Calculated properties

formula  symmetry  system  theory  remark  result  experiment
Pd4Au  Immm  -  r2SCAN  doubtful: it includes the strain energy of another functional's geometry  heat of formation -0.02 eV atom⁻¹  -
tetragonal Ni2 Si2 Y1  #129  -  HSE12s  -  average volume per atom 14.5 Å3/atom  Ni2 Si2 Y1 (I4/mmm): volume = 14.97 Å³/atom (diffraction)
tetragonal Cr8 Ga1 In1  #85  2 + 2 superlattice  r2SCAN  -  average volume per atom 12.3 Å3/atom  -
CsCl-type IrAl  -  -  PBEsol  -  average volume per atom 13.4 Å3/atom  -
tetragonal Fe1 Ru1 V2  #123  1 + 1 superlattice  PBEsol  -  D(E) averaged from about 0.4 eV below to about 0.4 eV above E_F 1.228 states/eV per atom; DOS spin polarization near E_F 34.45 %; maximum site-projected spin moment 1.468 Bohr magnetons  -
tetragonal Cd6 La1 Y1  #123  1 + 1 superlattice  PBEsol  -  average volume per atom 23.0 Å3/atom  -
Ni3GeTe2  -  sheet, two layers, turned 180°, Te over Te  rVV10  -  work function 4.42 eV  -
tetragonal Fe1 Mo1 Pt2  #123  -  mBEEF  -  D(E) averaged from about 0.4 eV below to about 0.4 eV above E_F 0.564 states/eV per atom; DOS spin polarization near E_F -22.83 %; maximum site-projected spin moment 3.212 Bohr magnetons  -